With PET-MAD-S 1.6 (machine-learned potential), we obtain for trigonal AlB2N2Sb [P3m1] a volume of 11.4 Å³ per atom.
With SevenNet-l3i5 (machine-learned potential), we obtain for monoclinic Rb2Li2RhO4 [C2/m] a volume of 13.5 Å³ per atom.
With GGA-PBEsol, we obtain for monoclinic ZnWO4 [P2/c] (external pressure of 5 GPa) a volume of 10.6 Å³ per atom. In experiments on ZnWO4 (P2/c) at ambient pressure, the volume is 11.07 Å³/atom (293 K, diffraction).
Calculations on rhombohedral Pb7S6Se [R-3] with r²SCAN yield a volume of 27.0 Å³ per atom.
With r²SCAN, we obtain for monoclinic ZrTiN2 [C2/m] a volume of 10.9 Å³ per atom.
Calculations on rhombohedral Zn3InAlSe6 [R3] with HSE06 yield a volume of 25.1 Å³ per atom.
Calculations on rhombohedral PdAu2In4 [R-3m] with vdW-DF-C09 yield a volume of 22.2 Å³ per atom.
Calculations on monoclinic Bi3SbTe3 [P21/m] with r²SCAN yield a volume of 37.6 Å³ per atom.
With GGA-PBEsol, we obtain for tetragonal HgGaSe2 [I4/mcm] a volume of 23.0 Å³ per atom.
With OFR2, we obtain for tetragonal CoNiP [P4/nmm] (biaxially strained by +1.5% in the (100) plane) a volume of 10.7 Å³ per atom.
With r²SCAN, we obtain for trigonal TaSiGe [P3112] (-1.6% uniaxial strain parallel to [0001]) a volume of 15.1 Å³ per atom.
With GGA-PBEsol, we obtain for RuRhCo [P3m1] a volume of 12.6 Å³ per atom.
With GGA-PBEsol, we obtain for orthorhombic NbCrB2 [Amm2] a volume of 9.7 Å³ per atom.
Calculations on orthorhombic La2O3 [Pnma] with PET-MAD-S 1.6 (machine-learned potential) yield a volume of 15.6 Å³ per atom. In the lab, La2O3 (Ia-3) shows a volume of 18.62 Å³/atom (diffraction).
Calculations on Hg2Be3Se3Te2 [Cm] (+2% uniaxial strain along [010]) with SevenNet-0 (machine-learned potential) yield a volume of 24.2 Å³ per atom.
Calculations on tetragonal MnPd [P4/mmm] (external pressure of 12 GPa) with GGA-PBEsol (remark: not the ground state) yield a volume of 13.5 Å³ per atom. Measurements on MnPd (P4/mmm) at ambient pressure find a volume of 14.84 Å³/atom (diffraction).
With PET-OMat-S (machine-learned potential), we obtain for tetragonal Sn2CdZnSe4 [I-42m] a volume of 32.5 Å³ per atom.
With PET-OMat-S+D3(BJ) (machine-learned potential), we obtain for trigonal In7GaSe4S4 [P3m1] (-0.75% uniaxial strain parallel to [0001]) a volume of 27.1 Å³ per atom.
With SevenNet-0 (machine-learned potential), we obtain for Pt2Cu3 [I4/mmm] a volume of 13.6 Å³ per atom.
Calculations on orthorhombic Ti6CrSb2 [Amm2] (external pressure of 6 GPa) with PET-OMAD-S (machine-learned potential) yield a volume of 16.3 Å³ per atom.
With TM, we obtain for rhombohedral LiLuS2 [R-3m] (biaxially strained by -1.5% in the (0001) plane) a volume of 18.4 Å³ per atom.
With PET-OMat-S (machine-learned potential), we obtain for IrPtPd4Au2 [I4/mmm] a volume of 15.8 Å³ per atom.
Calculations on cubic NiNb [Pm-3m] with mBEEF yield a volume of 14.1 Å³ per atom.
With GGA-PBEsol, we obtain for Hf2ZrTiO8 [C2/m] (+1.5% biaxial strain in the (001) plane) a volume of 12.0 Å³ per atom.